Simulation summary

In2BiSe in Cmmm / DFT-PBEsol / length of lattice vector a 6.017 angstrom / unit-cell parameter b 6.048 angstrom / unit cell dimension c 5.991 angstrom / D_calc 7.885 g/cm^3 / average distance from each atom to its closest neighbor 2.996 angstrom
rhombohedral FeCl2F6 in R-3, No. 148 / PBEsol+DMFT / largest long-lived d-shell local moment in the paramagnetic state 2.954 μB / instantaneous d-shell moment (maximum over sites) 3.165 μB
hexagonal Cu6WTi2 in P6/mmm, No. 191 / LAK / DOS near E_F (about ±0.2 eV) 0.332 states/eV per atom
β-SiC, biaxially strained by +1% in the (111) plane / PET-OMAD-S (machine-learned potential) / strain energy per atom 3.541 meV/atom / mean in-plane stress σ_∥ (positive = tensile) 5.374 GPa
trigonal TiInNaF6 in P312, No. 149 / DFT-PBEsol / Hill shear modulus 8.18 GPa / modulus of elasticity (Hill average) 22.16 GPa / elastic stiffness c11 45.40 GPa / elastic stiffness c12 30.81 GPa / elastic stiffness c13 17.72 GPa
monoclinic C10F8 in P21/c, No. 14, under 0.5 GPa pressure / HSE06+D3 / cell volume per atom 11.9 A^3/atom [measured: C10F8 (P21/c) at ambient pressure: volume 11.76 Å³/atom (100 K, diffraction)]
VPtS2Te2 in P2/m, on the lattice of NbPtS2Te2 / rev-vdW-DF2 / magnetization M 0.22 μ_B/atom
Mn3Co4Ga in I4/mmm / DFT (r2SCAN) / cell volume per atom 11.5 A^3/atom
monoclinic PtNiGe2 in P21/m, No. 11 / DFT (r2SCAN) / formation energy per atom -0.23 eV/atom
AuAsS in Pca21, +3% biaxial strain in the (001) plane / HSE06+D3 / largest As–ligand distance in the first coordination shell 2.488 angstrom / lattice strain Δd/d_0 of the (001) planes -0.862 %
Ba4CoAu in C2/m, on the lattice of Ba4PtAu / DFT-PBEsol / Hill shear modulus 5.36 GPa / modulus of elasticity (Hill average) 13.53 GPa / ν_VRH 0.262 / longitudinal sound velocity v_l (polycrystalline) 1.830 km s⁻¹ / transverse acoustic velocity v_T in polycrystalline form 1.039 km s⁻¹ / θ_D from the mean sound velocity 96.77 K
rhombohedral Cd2Pb3S4Se in R3m, No. 160 / DFT (r2SCAN) / electron effective mass 0.21 m_e